Computed values

Crystal; Space group; Case; Method; Result; observed
orthorhombic ScInTe3; Cmc21, no. 36; under uniaxial strain of -3% in the [100] direction; HSE06+D3; "unit-cell edge length a 4.162 Å; unit cell dimension b 22.24 Å; c-axis length 7.097 Å; density ρ 5.486 g/cc; mean nearest-neighbour distance 2.793 Å; minimum first-shell coordination distance d_min of Te 2.733 Å"; -
triclinic C24H16F4I2N2; P-1, no. 2; under uniaxial strain of +2.4% in the [010] direction; rVV10; "unit-cell edge length a 6.066 Å; unit cell dimension b 9.344 Å; c-axis length 10.77 Å; density ρ 2.034 g/cc; mean nearest-neighbour distance 1.244 Å; minimum first-shell coordination distance d_min of C 1.087 Å"; C24H16F4I2N2 (P-1): a = 6.899, b = 9.007, c = 10.535 Å (single crystal, 173 K, single-crystal X-ray diffraction, on the paper's own axes)
ErCoC; P42/mmc; -; GGA-PBEsol; "unit-cell edge length a 3.579 Å; c-axis length 6.676 Å; density ρ 9.250 g/cc; mean nearest-neighbour distance 2.009 Å; minimum first-shell coordination distance d_min of C 1.790 Å; d_max from C to its first coordination shell 1.790 Å"; -
tetragonal MgTa2O6; P42/mnm, no. 136; under uniaxial strain of -1.5% in the [110] direction; HSE06; "unit-cell edge length a 4.686 Å; c-axis length 9.231 Å; density ρ 7.902 g/cc; mean nearest-neighbour distance 1.984 Å; minimum first-shell coordination distance d_min of Ta 1.965 Å; d_max from Ta to its first coordination shell 1.990 Å"; unstrained MgTa2O6 (trirutile, P42/mnm): a = 4.713, c = 9.187 Å
FeSi-type PdAl; -; -; r²SCAN; "unit-cell edge length a 4.864 Å; density ρ 7.698 g/cc; mean nearest-neighbour distance 2.555 Å"; "a = 4.867 Å (FeSi type (B20), high-temperature phase); PdAl (rhombohedral, R-3): density = 7.75 g/cm³ (298 K, X-ray density, X-ray diffraction)"
cubic MoInF6; Fm-3m, no. 225; -; r²SCAN; "unit-cell edge length a 8.246 Å; density ρ 3.847 g/cc; mean nearest-neighbour distance 2.055 Å"; -
trigonal AgNiIn2; P3m1, no. 156; 12 GPa; r²SCAN; "unit-cell edge length a 3.026 Å; c-axis length 8.566 Å; density ρ 9.684 g/cc; mean nearest-neighbour distance 2.627 Å; minimum first-shell coordination distance d_min of Ni 2.532 Å; d_max from Ni to its first coordination shell 2.584 Å"; -
trigonal YScAu2Si2; P3m1, no. 156; 8 GPa; r²SCAN; "unit-cell edge length a 4.227 Å; c-axis length 6.927 Å; density ρ 9.046 g/cc; mean nearest-neighbour distance 2.608 Å; minimum first-shell coordination distance d_min of Y 2.884 Å; d_max from Y to its first coordination shell 3.470 Å"; -
SrBi2O4; C2/m; at 2 GPa; r²SCAN+D3(BJ); "unit-cell edge length a 18.86 Å; unit cell dimension b 4.311 Å; c-axis length 5.820 Å; density ρ 8.000 g/cc; mean nearest-neighbour distance 2.131 Å; minimum first-shell coordination distance d_min of O 2.012 Å"; "SrBi2O4 (C2/m): a = 19.301, b = 4.356, c = 6.105 Å (X-ray powder diffraction, on the paper's own axes); SrBi2O4 (C2/m) at ambient pressure: density = 7.392 g/cm³ (from XRD lattice parameters)"
trigonal RuAg2Cu3; P3m1, no. 156; -; GGA-PBEsol; "unit-cell edge length a 2.678 Å; c-axis length 13.15 Å; density ρ 10.31 g/cc; mean nearest-neighbour distance 2.591 Å; minimum first-shell coordination distance d_min of Ag 2.678 Å; d_max from Ag to its first coordination shell 2.854 Å"; -
C6H7N3OS; P21/c; -; HSE06+D3; "unit-cell edge length a 11.56 Å; unit cell dimension b 5.436 Å; c-axis length 12.23 Å; density ρ 1.477 g/cc; mean nearest-neighbour distance 1.145 Å; interaxial angle β in the conventional cell 98.44 °"; -
hexagonal IrNi5; P-62m, no. 189; biaxially strained by +0.75% in the (0001) plane; GGA-PBEsol; "unit-cell edge length a 4.366 Å; c-axis length 4.081 Å; density ρ 11.97 g/cc; mean nearest-neighbour distance 2.504 Å; minimum first-shell coordination distance d_min of Ni 2.502 Å; d_max from Ni to its first coordination shell 2.547 Å"; -